compound  space group  case  measured  method  remark  result
VPtSe2Te2  #164  -  -  HSE06  doubtful: it includes the strain energy of another functional's geometry  formation energy -0.52 eV per atom
semseyite (Pb9Sb8S21)  -  -  -  SG4  -  formation energy -0.37 eV per atom
FeIr3  #221  (111) plane strained biaxially by +0.75%  -  MACE-MPA-0 (machine-learned potential)  -  volume per atom 14.2 Å^3/atom
Ge3S2Te4  #156  -  -  rev-vdW-DF2  -  volume per atom 24.9 Å^3/atom
S  #92  under 4 GPa pressure  -  vdW-DF-C09  -  enthalpy difference with respect to the P42/mnm structure -16.68 meV per atom
NTe  #187  -  -  r2SCAN+rVV10  -  volume per atom 14.9 Å^3/atom
MgGeN2  #166  -  -  HSE06+BSE  -  refractive index at 589 nm including excitonic effects 2.497
Sn2Mg2SeTe3  R-3m  -  -  r2SCAN  -  formation energy -0.67 eV per atom
CrGeF4  #15  -  -  HSE06  not the ground state  highest spin magnetic moment among all atomic sites 3.299 Bohr magnetons
B2 TiRu  #221  -  -  SCAN  -  DOS within ~0.2 eV of EF 0.220 states/eV per atom; average Fermi velocity 7.113 10⁵ m/s
La2Mo4O15  #14  (001) plane strained biaxially by +0.5%  -  SOGGA  -  computed smallest valence-to-conduction band gap at the same k-point 3.328 eV
FeB4  Pnnm  +1% uniaxial strain along [010]  unstrained FeB4 (Pnnm): band gap 0 eV (a metal, no gap)  WC  -  computed electronic band gap 0.00 eV
Ca2SnPbAsP  #99  (001) plane strained biaxially by +3%, remaining dimensions unchanged  -  PBEsol  -  DOS within ~0.2 eV of EF 0.252 states/eV per atom; E_strain 17.18 meV per atom; ⟨σ∥⟩ (tension positive) 3.258 GPa
C3H9Br2IS  #15  under 4 GPa pressure  C3H9Br2IS (C2/c): a = 15.057, b = 9.757, c = 14.982 Å (single crystal, 293 K, single-crystal X-ray diffraction, on the paper's own axes)  HSE06  doubtful: two programs disagree under PBEsol  unit-cell parameter b 9.272 Å
Ca2Au2Cu3  C2/m  +2.4% uniaxial strain along [001]  -  r2SCAN  -  a-axis lattice constant 10.04 Å; unit-cell parameter b 4.353 Å; unit-cell edge length c 6.570 Å; density 8.300 g cm⁻³; average nearest-neighbor distance 2.688 Å; shortest Cu nearest-neighbour distance 2.532 Å
cubic GeTe  Fm-3m  -  volume 27.16 Å³/atom (diffraction)  LDA  -  volume per atom 25.5 Å^3/atom